Simulation summary

Crystal, Space group, System, Method, Remark, Volume [Å³/atom], observed
PtPdSi₂, Pmn2₁, "biaxial ε∥ = +1%, (010) plane", DFT-PBEsol, -, 14.9, -
ScB₂N₃, R-3c, -, vdW-DF2, -, 11.1, -
ordered Sn₀.₅Ge₀.₅, P6₃mc, -, GFN1-xTB (tight binding), -, 28.3, -
HCdOCl, P6₃mc, -, DFT-PBE, -, 16.1, volume 14.87 Å³/atom (diffraction)
RhNiAl2, P4/mmm, +2.4% uniaxial strain along [001], MACE-MPA-0 (machine-learned potential), -, 12.9, -
NiTe, R-3m, -, PBE+D3(BJ), -, 19.2, NiTe (P63/mmc): volume 18.15 Å³/atom (diffraction)
NaSnP, P6₃mc, -, PET-MAD-S 1.6 (machine-learned potential), -, 25.2, -
cubic Na₃SbSe₄, -, "biaxial ε∥ = +1.2%, (001) plane", SevenNet-0 (machine-learned potential), -, 27.2, unstrained Na3SbSe4 (I-43m): volume 26.38 Å³/atom (diffraction)
ordered Mg₀.₂₅Zn₀.₇₅O, Amm2, uniaxial strain ∥ [010]: -2.4%, PET-OMat-S (machine-learned potential), -, 12.2, -
TlInS₃, R3m, -, DFT (LDA), -, 21.5, -
CsBiF4, R-3m, -, DFT-r2SCAN, -, 19.8, -
ordered PbS₀.₅Se₀.₅, R-3m, -, DFT-PBE, -, 28.5, -
LaCuOSe, P4/nmm, uniaxial strain ∥ [100]: -1%, DFT-PBEsol, -, 17.4, unstrained LaCuOSe (P4/nmm): volume 18.19 Å³/atom (diffraction)
ordered Hf₀.₅Zr₀.₅Mn₂, P6₃mc, ferromagnetic order, DFT-PBE, doubtful, 14.2, -
TiSi, Fm-3m, -, DFT-PBEsol, -, 16.0, -
BiNbO₄, I-4m2, under 5 GPa, SevenNet-l3i5 (machine-learned potential), -, 15.8, BiNbO4 (P-1) at ambient pressure: volume 13.55 Å³/atom (diffraction)